Calculated properties

AsI6Sb (space group R3, No. 146) by PET-MAD-S 1.6+D3(BJ) (machine-learned potential) -> E_f -0.56 eV/atom
B2 RuGa (space group Pm-3m) by vdW-DF-C09 (remark: doubtful: it includes the strain energy of another functional's geometry) -> E_f -0.24 eV/atom; vs experimental value: formation enthalpy -70.8 kJ/mol, or -0.3669 eV/atom (powder, high-temperature direct synthesis calorimetry)
ordered Pd2Ge0.5Si0.5 (space group Pmc21, No. 26) by PBEsol -> E_f -0.66 eV/atom
AlBNP (space group Cm, No. 8) by PET-OMat-S (machine-learned potential) (remark: doubtful: it includes the strain energy of another functional's geometry) -> E_f -0.39 eV/atom